Computed values

kesterite copper zinc tin sulphide (uniaxial [001] strain of +1%) was studied in r2SCAN+SOC, where its volume equals 19.9 Å³/atom. As measured, unstrained Cu2ZnSnS4 (I-4) has a volume of 20.02 Å³/atom (293 K, diffraction).

ScCu4Al [F-43m, #216] was studied in SevenNet-0 (machine-learned potential), where its volume equals 13.9 Å³/atom.

Within r²SCAN, GaAlP2 [I-42d] (+3% biaxial strain in the (001) plane) is found to have a volume of 21.0 Å³/atom.

Within HSE, RuPt2Al4 [R-3m] (+2% uniaxial strain along [0001]) is found to have a volume of 15.1 Å³/atom.

Within SCAN+rVV10, ZrW2S5Se [Cm] (at 1.5 GPa) is found to have a volume of 19.5 Å³/atom.

LuSc5N6 [P-3m1, #164] was studied in PET-MAD-S 1.6 (machine-learned potential), where its volume equals 11.5 Å³/atom.

Within HSE, BaSr3Zn2 [P4mm] (+1% uniaxial strain along [001]) is found to have a volume of 40.5 Å³/atom.

Al5PAs2Sb2 [Imm2, #44] was studied in r²SCAN, where its volume equals 24.8 Å³/atom.

Within r²SCAN, Ca3Ag [P-6m2, #187] is found to have a volume of 36.1 Å³/atom.

Ga3PAsSb [Cm] was studied in r2SCANh, where its volume equals 23.7 Å³/atom.

PbGeTeO6 [P312, #149] was studied in SevenNet-0 (machine-learned potential), where its volume equals 14.3 Å³/atom.

Within GGA-PBEsol, VCuAl2 [P4/mmm, #123] is found to have a volume of 13.3 Å³/atom.

Within r²SCAN, CaTlSbBr2F4 [C2] is found to have a volume of 24.6 Å³/atom.

Within GGA-PBEsol, HfGeSe4 [I4_1/a, #88] (uniaxial [100] strain of -1.2%) is found to have a volume of 22.2 Å³/atom.

Ga2Al2P3Sb [C2, #5] (at 3 gigapascals) was studied in GFN1-xTB (tight binding), where its volume equals 21.9 Å³/atom.

BaMgSb [I4/mmm] was studied in TM, where its volume equals 31.8 Å³/atom.

SrCd2Br5Cl [Cm, #8] was studied in PET-OMAD-S (machine-learned potential), where its volume equals 31.8 Å³/atom.

SrCu2Ag3 [R3m] was studied in MACE-MPA-0 (machine-learned potential), where its volume equals 20.0 Å³/atom.

Within HISS, Ni2CuAuSn8 [I4/mmm, #139] is found to have a volume of 21.6 Å³/atom.

Zn2CdS2Se [Cmc21] was studied in PET-OMAD-S (machine-learned potential), where its volume equals 21.9 Å³/atom.

tellurium [P3_121, #152] (uniaxial [0001] strain of +1%) was studied in PBEsol+D3(BJ) (remark: doubtful: it relaxed to a cell whose proportions differ from the given one's by over 8%), where its volume equals 30.9 Å³/atom. Experiment gives unstrained Te (P3121) a volume of 33.94 Å³/atom (diffraction).

BaPbSO6 [P312] was studied in PET-MAD-S 1.6 (machine-learned potential), where its volume equals 14.6 Å³/atom.

ordered MgS0.5Te0.5 [R3m, #160] was studied in r²SCAN, where its volume equals 27.8 Å³/atom.

TiF2Cl2 [P2/c, #13] (at 4.5 gigapascals) was studied in optPBE-vdW, where its volume equals 17.1 Å³/atom.

Within MACE-MPA-0 (machine-learned potential), V2MoO8 [Cmm2, #35] (uniaxial [010] strain of -1.5%) is found to have a volume of 14.2 Å³/atom. Measurements on unstrained V2MoO8 (Cmm2) find a volume of 13.18 Å³/atom (diffraction).

Within r2SCAN+SOC, BaAuAlGe2 [I4mm, #107] is found to have a volume of 22.6 Å³/atom.

Within mBEEF, alpha-quartz germanium(IV) oxide (uniaxial [1-100] strain of -0.8%) is found to have a volume of 14.0 Å³/atom. Experiment gives unstrained GeO2 (P3121) a volume of 13.54 Å³/atom (298 K, diffraction).

löllingite (iron diarsenide) was studied in TM, where its volume equals 14.6 Å³/atom. Measurements on it find a volume of 15.24 Å³/atom (diffraction).

Within TM, alpha-cristobalite-like carbon dioxide is found to have a volume of 7.5 Å³/atom. In experiments on CO2 (Pa-3), the volume is 14.82 Å³/atom (150 K, diffraction).

ZrRhBi [F-43m, #216] (-1% (001) biaxial strain) was studied in MACE-MPA-0+D3(BJ) (machine-learned potential), where its volume equals 21.4 Å³/atom.

Within MACE-MPA-0 (machine-learned potential), MnPdPt2O6 [Cmmm, #65] (remark: not the ground state) is found to have a volume of 11.8 Å³/atom.

VRhSn [F-43m, #216] was studied in PET-OMAD-S (machine-learned potential), where its volume equals 17.8 Å³/atom.